| Compound | Space group | System | Theory | Remark | Result | observed |
|---|---|---|---|---|---|---|
| LiNbO3 (lithium niobate) | R-3 | 57% unlike-species pairs, R3 ordering | DFT (PBEsol) | - | density ρ 3.388 g/cc; average nearest-neighbor distance 1.855 Å; a-axis length 5.345 Å; lattice constant c 35.15 Å | LiNbO3 (R3c): density 4.61 g/cm³ |
| PtCo3Ti2Si2 | Pm | - | r2SCAN meta-GGA | - | density ρ 8.501 g/cc; average nearest-neighbor distance 2.373 Å; a-axis length 5.040 Å; b 3.900 Å; lattice constant c 5.218 Å; lattice angle β of the conventional cell 94.24 degrees | - |
| WMo | Cmmm | - | DFT (PBE) | - | density ρ 14.57 g/cc; average nearest-neighbor distance 2.746 Å; a-axis length 3.167 Å; b 4.487 Å; lattice constant c 4.488 Å; minimum nearest-neighbour distance for W 2.746 Å | - |
| TlGa3AlP5 | R3m | - | r2SCAN meta-GGA | - | density ρ 4.578 g/cc; average nearest-neighbor distance 2.378 Å; a-axis length 3.931 Å; lattice constant c 48.41 Å; mean Tl-site bond distance (CN = 4) 2.530 Å | - |
| Be2Zn2S3Se | P3m1 | - | DFT (PBE) | - | density ρ 3.715 g/cc; average nearest-neighbor distance 2.208 Å; a-axis length 3.698 Å; lattice constant c 12.23 Å; mean Be-site bond distance (CN = 4) 2.198 Å | - |
| ZnO (zinc oxide) | P4/nmm | - | rVV10 | - | density ρ 4.896 g/cc; average nearest-neighbor distance 2.028 Å; a-axis length 4.005 Å; lattice constant c 3.442 Å; mean Zn-site bond distance (CN = 4) 2.028 Å | ZnO (zincite, P63mc): density 5.68 g/cm³ (from specific gravity) |
| L12 Ni3Pt | Pm-3m | - | DFT (PBEsol) | - | density ρ 13.22 g/cc; average nearest-neighbor distance 2.545 Å; a-axis length 3.599 Å; mean Ni-site bond distance (CN = 12) 2.545 Å | a = 3.65 Å (L1_2) |
| RbNbF3 | Pm-3m | - | DFT (PBE) | doubtful: a missing or small moment may come from starting with too little spin, or none | density ρ 4.733 g/cc; average nearest-neighbor distance 2.358 Å; a-axis length 4.355 Å; mean Nb-site bond distance (CN = 6) 2.177 Å | - |
| Heusler TiRu2Al | Fm-3m | - | DFT (PBEsol) | - | density ρ 8.410 g/cc; average nearest-neighbor distance 2.609 Å; a-axis length 6.025 Å; mean Ru-site bond distance (CN = 8) 2.609 Å | - |
| In3AsSb2 | P3m1 | - | DFT (PBE) | - | density ρ 5.366 g/cc; average nearest-neighbor distance 2.774 Å; a-axis length 4.590 Å; lattice constant c 11.24 Å; mean In-site bond distance (CN = 4) 2.812 Å | - |
| V5Mn5Si6 | P31m | - | DFT (PBE) | not the ground state | density ρ 5.798 g/cc; average nearest-neighbor distance 2.385 Å; a-axis length 6.966 Å; lattice constant c 4.757 Å; mean distance between the V site and its first-shell neighbors 2.744 Å | - |
| B4N3As | P-6m2 | - | PBE+D3(BJ) | - | density ρ 2.936 g/cc; average nearest-neighbor distance 1.621 Å; a-axis length 2.808 Å; lattice constant c 13.27 Å; mean As-site bond distance (CN = 3) 1.621 Å | - |
| CdTe (cadmium telluride) | - | biaxially strained by -1% in the (001) plane | DFT (PBEsol) | - | density ρ 5.863 g/cc; average nearest-neighbor distance 2.806 Å; shortest Cd–X distance (X in the first shell) 2.806 Å; longest Cd–X distance (X = first-shell neighbor) 2.806 Å; relative change in the (001) interplanar spacing 1.351 % | unstrained CdTe (zincblende, F-43m): density 5.87 g/cm³ |
| HfSi4C3Ge2 | R3m | - | r2SCAN+rVV10 | - | density ρ 5.620 g/cc; average nearest-neighbor distance 2.089 Å; a-axis length 3.059 Å; lattice constant c 51.63 Å; mean distance between the Hf site and its first-shell neighbors 2.166 Å | - |
| Ge2Si | Fm-3m | - | DFT (PBE) | - | density ρ 4.787 g/cc; average nearest-neighbor distance 2.693 Å; a-axis length 6.219 Å; mean Ge-site bond distance (CN = 4) 2.693 Å | - |
| beta-cobalt | - | fcc (A1) input geometry | DFT (PBEsol) | - | density ρ 9.380 g/cc; average nearest-neighbor distance 2.453 Å; a-axis length 3.469 Å; minimum nearest-neighbour distance for Co 2.453 Å | density 8.8 g/cm³ (fcc, 298 K), a = 3.545 Å (α, fcc, above 422 C) |
| Cs2NaGaF6 | Fm-3m | - | DFT (PBEsol) | - | density ρ 4.843 g/cc; average nearest-neighbor distance 2.203 Å; a-axis length 8.653 Å; mean Ga-site bond distance (CN = 6) 1.927 Å | - |
| Re2SSe2Te | P-3m1 | - | PBE+D3(BJ) | - | density ρ 9.638 g/cc; average nearest-neighbor distance 2.507 Å; a-axis length 3.283 Å; lattice constant c 25.46 Å; mean Re-site bond distance (CN = 6) 2.545 Å | - |
| TaCoAl2 | I-4m2 | - | DFT (PBEsol) | - | density ρ 8.656 g/cc; average nearest-neighbor distance 2.692 Å; a-axis length 3.807 Å; lattice constant c 7.778 Å; mean Co-site bond distance (CN = 12) 2.711 Å | - |
| EuCd2As2 | P-3m1 | - | DFT (PBEsol) | - | density ρ 7.290 g/cc; average nearest-neighbor distance 2.775 Å; a-axis length 4.424 Å; lattice constant c 7.077 Å; mean Eu-site bond distance (CN = 6) 3.059 Å | a = 4.442, c = 7.333 Å (trigonal CaAl2Si2-type, single crystal, 300 K, single-crystal X-ray diffraction) |
| GeS | R3m | - | DFT-LDA | - | density ρ 4.604 g/cc; average nearest-neighbor distance 2.542 Å; a-axis length 3.735 Å; lattice constant c 9.379 Å; mean S-site bond distance (CN = 3) 2.542 Å | GeS (amorphous): density 3.31 g/cm³ (freshly precipitated powder) |
| TiCu | P63/mmc | - | DFT (PBE) | - | density ρ 5.620 g/cc; average nearest-neighbor distance 2.479 Å; a-axis length 4.015 Å; lattice constant c 4.715 Å; mean Ti-site bond distance (CN = 6) 2.601 Å | TiCu (amorphous): density 6.25 g/cm³ |
| C | Fd-3m | - | rev-vdW-DF2 | - | density ρ 3.511 g/cc; average nearest-neighbor distance 1.545 Å; a-axis length 3.569 Å; minimum nearest-neighbour distance for C 1.545 Å | density 3.5 g/cm³ (diamond, CVD), a = 3.57 Å (diamond, experimental reference value) |
| MgO (magnesium oxide) | Cmc21 | - | DFT (PBE) | - | density ρ 2.756 g/cc; average nearest-neighbor distance 1.990 Å; a-axis length 3.312 Å; b 5.736 Å; lattice constant c 5.113 Å; mean Mg-site bond distance (CN = 4) 1.994 Å | MgO (periclase, Fm-3m): density 3.58 g/cm³ (298 K) |